Q: What does r2SCAN+rVV10 give for monoclinic SbSc₆Se₅ (space group C2/m, monoclinic)?
A: The volume is 21.0 Å³/atom.

Q: What does DFT (r2SCAN) give for orthorhombic BaO₆Pd₃ (space group Cmmm, orthorhombic) (spin-unpolarized)?
A: The volume is 12.7 Å³/atom.

Task: estimate the DFT (r2SCAN) result for tetragonal BaP₂Pd₂ (space group P4/mmm, tetragonal).
Answer: volume 20.9 Å³/atom

Q: What does DFT (r2SCAN) give for cubic lead magnesium tungstate?
A: The volume is 12.7 Å³/atom.
When Pb2MgWO6 (Pnma) is measured, the volume is 12.90 Å³/atom (diffraction).